O₄SiSn (space group I4̄), +1% (110) biaxial strain by PBEsol => theoretical band gap 3.24 eV
GeSi2O6 (space group C2), +2% biaxial strain in the (001) plane by HSE06@PBE => theoretical band gap 6.62 eV
MnSe (space group F4̄3m), magnetic ordering: ferromagnetic by r2SCAN => theoretical band gap 0.80 eV [measured: MnSe (F-43m): band gap 3.4 eV (film)]
NaBiSeTe (space group R3m) by WC => theoretical band gap 1.04 eV
HfPtS₂Se₂ (space group P2/m), shear strain of +2.25% between the [001] and [010] directions by GW (G0W0 from PBE) => theoretical band gap 1.15 eV
H₃O₉P₃Sc₂ (space group P6₃/m), -1.5% (0001) biaxial strain by HSE06 => theoretical band gap 6.71 eV
Ir₃O₈Ru (space group R3̄) by AM05 => theoretical band gap 0.00 eV
MnCoNi2 (space group Pmmm), -2.4% uniaxial strain along [100] by AM05 => theoretical band gap 0.00 eV
GeNiPtSi (space group Pmn2₁), -0.8% uniaxial deformation along [001] by PBE => theoretical band gap 0.00 eV
CaO₆PbSn₂ (space group P4/mmm) by PBE0@PBE => theoretical band gap 4.21 eV
zinc blende BP (space group F4̄3m), -4.5% axial strain along [111] at fixed cross-section by PBE => theoretical band gap 0.71 eV [measured: unstrained BP (F-43m): band gap 2.0 eV (300 K)]
MgO₄Zn₃ (space group Cm), +4.5% (001) biaxial strain by GW (G0W0 from PBEsol) => theoretical band gap 2.29 eV [measured: Mg0.25Zn0.75O (alloy, wurtzite, P63mc): band gap 3.8 eV (film, 300 K, optical absorption)]
B₈CoCr (space group C2/m) by r²SCAN+rVV10 => theoretical band gap 0.00 eV
SSe₃W₂ (space group Pmn2₁), biaxially strained by -2.25% in the (001) plane, cell otherwise fixed by PBE0@PBE => theoretical band gap 1.93 eV
cubic AsIn (space group F4̄3m), -1% uniaxial deformation along [001] by r2SCAN (remark: doubtful: so small a gap may close between the k-points) => theoretical band gap 0.05 eV [measured: unstrained AsIn (zincblende, F-43m): band gap 0.35 eV (300 K)]
CdPb3O4 (space group P4mm) by PBE+D3(BJ) => theoretical band gap 1.40 eV